Computed values

SrCaTi2F12 in #166 by DFT (PBEsol) → E_f -3.6 eV atom⁻¹
zinc blende magnesium sulphide by rVV10 → computed energy band gap 3.2 eV
Ru7Co in #187 by MACE-MPA-0 (machine-learned potential) → bulk modulus K 322 GPa
Sn5S8Se2 in #164, Bi_Sn (site 1 of 3), 1-in-15 replacement by DFT-LDA (remark: doubtful) → computed width of the largest electronic gap close to EF 0.464 eV [lab value: undoped SnS1.6Se0.4 (alloy, P-3m1): optical gap 1.9 eV (300 K, piezoreflectance)]
Sr3Au2Sn2 in #12 by r2SCAN meta-GGA → N(E) within ~0.2 eV of EF 0.417 states/eV per atom
BaPd2Al in Pmmn, (100) surface, 4.3 Å film by MS-PBEl → N(E) within ~0.2 eV of EF 0.250 states/eV per atom
RuIrO4(110) surface in #109, 6.7 Å thick film by PBEsol+DMFT → maximum PM-phase persistent d-shell moment 0.608 μB, maximum instantaneous local moment of a d shell 1.673 μB, effective mass enhancement 1.266
RbK2Cl3 in #71 by r2SCAN meta-GGA → E_f -2.2 eV atom⁻¹
pyrite-type PbO2 in Pa-3, Rh substituting for Pb, 1 in 8 by OFR2 (remark: doubtful: the moment doesn't fit the electron count, so bands are partly filled on this k-mesh) → net spin magnetic moment per cell 1.451 μB, largest local spin magnetic moment μ_spin 0.737 μB
TaRuSi in #11, neutral Ru_Si (next to 3 Ru and 6 Ta), 36 atoms/cell by DFT (PBEsol) → N(E) within ~0.4 eV of EF 0.638 states/eV per atom
SrCaZnAs2 in Cmc21, S substituting for As (6-fold site), 1 in 12 by DFT (PBEsol) (remark: doubtful) → substitution energy E_sub -0.5 eV
Na3GaH6 in Fm-3m by SG4 → bulk modulus K 31 GPa